Calculated properties

Formula & Space group & System & Functional & Remark & Calculated bandgap energy [eV] & expt. \\
\hline
B4 Rh5 & P6$_3$/mmc & external pressure of 6 GPa & WC & - & 0.0 & - \\
ordered ZnS$_{0.75}$Te$_{0.25}$ & Cm & -3% biaxial strain parallel to (001) & GLLB-SC & - & 1.5 & - \\
K1 Mg1 Sb1 & P4/nmm & -4.5% biaxial strain parallel to (001) & GW (G0W0@PBE) & - & 2.3 & - \\
Bi1 K1 Te2 & R-3m & +1.6% biaxial strain parallel to (0001) & HSE06@PBE & - & 1.4 & - \\
L12 Pd$_3$Pt & Pm-3m & - & PBE+SOC & - & 0.0 & - \\
Ca1 Ga1 H1 Si1 & P3m1 & at the lattice parameters of CaGaGeH & PBE & - & 0.3 & - \\
Hf1 O8 Si3 & P2 & +0.75% biaxial strain parallel to (001) & HSE06@PBE & - & 6.6 & - \\
Ga1 In2 Lu1 & P4/mmm & ε_[100] = -0.8%, uniaxial & PBEsol & - & 0.0 & - \\
In3GaN4 & P3m1 & - & SCAN & doubtful: so small a gap may close between the k-points & 0.1 & - \\
ReO3-type WO$_3$ & - & +1.5% biaxial strain parallel to (001) & PBEsol & - & 0.5 & unstrained WO3 (P21/c): band gap 2.8 eV (approximate) \\
As1 Ga2 In2 P3 & R3m & - & HSE06 & - & 1.0 & - \\
As1 Se3 Tl3 & R3m & external pressure of 1 GPa & WC & doubtful: the gap is so narrow that the bands may be crossed or inverted & 0.0 & As1 Se3 Tl3 (R3m) at ambient pressure: band gap 1.3 eV \\
O6 Pb2 Ti1 Zr1 & Pmm2 & +1.5% biaxial strain parallel to (010) & GW (G0W0@PBE) & doubtful: the step to a band edge, which was taken from another method's bands, may not hold here & 3.6 & - \\
O8 P1 Pb3 Ta1 & R3m & - & HSE06 & - & 4.0 & - \\
Cu3 N1 & Pm-3m & ε_[001] = -3.6%, uniaxial & HSE06 & - & 0.7 & unstrained Cu3 N1 (anti-ReO3, Pm-3m): optical gap 1.92 eV (UV-vis absorption) \\
cobalt pentlandite (Co$_9$S$_8$) & - & biaxially strained by +1.5% in the (110) plane, cell otherwise fixed & r2SCAN & - & 0.0 & unstrained Co9S8 (Fm-3m): band gap 0 eV (metallic, no gap) \\
ordered InSe$_{0.5}$S$_{0.5}$ & P2$_1$/m & - & GW (G0W0@PBE) & - & 1.2 & - \\
Al1 F4 Tl1 & I4/mcm & - & HSE06@PBE & - & 5.3 & - \\
ordered Ca$_{0.5}$Sr$_{0.5}$F$_2$ & P4/nmm & - & HSE06@PBE & - & 7.5 & - \\
Ag1 Bi1 Cl4 & - & two-dimensional structure & PBEsol & - & 1.6 & - \\
In1 Li3 & Fm-3m & - & SCAN & - & 0.0 & - \\
ordered InSe$_{0.75}$S$_{0.25}$ & Pm-3m & ε_[111] = +3%, uniaxial & PBEsol & - & 0.0 & - \\
ordered Ga$_{0.5}$Al$_{0.5}$Sb & R3m & ε_[11-20] = -3%, uniaxial & PBEsol & - & 0.2 & - \\
As1 Fe3 O7 & R3m & ferromagnetic (0001) planes stacked antiferromagnetically & HSEsol & - & 3.6 & - \\
Cd1 Si1 Zn1 & P-6m2 & - & SCAN & - & 0.0 & - \\
ordered WS$_{1.25}$Se$_{0.75}$ & P3m1 & - & HSE06@PBE & - & 1.1 & - \\
trigonal Te & P3$_2$21 & - & r2SCAN+D3(BJ) & - & 0.3 & band gap 0.33 eV \\
Na2 O4 Si1 Zn1 & Pc & - & r2SCAN & - & 3.9 & - \\
antifluorite K$_2$S & - & - & HSE06 & - & 3.5 & - \\
S1 Se1 Ti1 & P3m1 & at the lattice parameters of HfSSe & PBE & - & 0.2 & - \\
Al1 La1 Te3 & I-4m2 & - & PBE & - & 0.0 & - \\
Hg1 S1 Se1 Zn1 & P3m1 & +1% biaxial strain parallel to (11-20) & rVV10 & - & 0.0 & - \\